Simulation summary

With LDA, we obtain for TaGe (F-43m) a volume of 23.6 Å³/atom. Calculations on ordered W₀.₅Mo₀.₅O₃ (P4cc) (-1.5% biaxial strain parallel to (001)) with PBEsol yield an energy relative to the unstrained cell of 3.531 meV/atom and a mean in-plane stress, positive in tension of -2.537 GPa. With PBE, we obtain for cubic perovskite potassium magnesium fluoride (Pm3̄m) a lowest optical phonon at the zone centre (negative if imaginary) of 139.3 cm⁻¹, a mean electronic relative permittivity of 2.064, a long-wavelength refractive index (mean over directions) of 1.437 and a birefringence (extraordinary less ordinary index) of 0.000. Measurements on it find an electronic permittivity of 2.04 (cubic perovskite) and a refractive index of 1.404 (powder, at 589 nm, grain immersion). Calculations on RbCaBr3 (Pm-3m) with LDA (remark: without LO-TO splitting) yield a highest zone-center phonon frequency of 243 cm-1. With r²SCAN, we obtain for Ti₂WNbO₈ (Pm) (under biaxial strain of -1.5% in the (001) plane, other dimensions fixed) (remark: doubtful) an energy relative to the unstrained cell of 8.312 meV/atom. Calculations on ScAlN2 (Cm) (-1.5% biaxial strain in the (010) plane) with r²SCAN yield a lattice constant a of 17.27 Å, a lattice constant b of 3.362 Å, a lattice constant c of 4.983 Å, a density of 3.442 g/cm³, a mean distance to the nearest neighbour of 1.925 Å and a shortest distance from Al to its first shell of neighbours of 1.842 Å. With MACE-MPA-0+D3(BJ) (machine-learned potential), we obtain for AlBiSb₂ (P4̄m2) a formation energy of 0.15 eV/atom. With r²SCAN, we obtain for wurtzite gallium nitride (+0.5% biaxial strain parallel to (0001)) an energy relative to the unstrained cell of 0.802 meV/atom and a mean in-plane stress, positive in tension of 2.266 GPa. Calculations on Au₂PdPt (P2/m) (uniaxially strained by +1.5% along [100], zero transverse strain) with PBEsol (remark: doubtful) yield an energy relative to the unstrained cell of 3.212 meV/atom. With PBE, we obtain for PtMg₂Li (Fm3̄m) (remark: without LO-TO splitting) a highest zone-center phonon frequency of 356 cm-1. With MACE-MPA-0 (machine-learned potential), we obtain for InTlHg₄Sr₂ (R3̄m) a shear modulus (Hill average) of 8.61 GPa, a Young's modulus (Hill average) of 23.50 GPa, an elastic constant C11 of 44.41 GPa, an elastic constant C12 of 22.78 GPa, an elastic constant C13 of 19.25 GPa and an elastic constant C33 of 47.58 GPa. Calculations on CuCsClI (P4/mmm) with LDA+U yield a volume of 36.4 Å³/atom.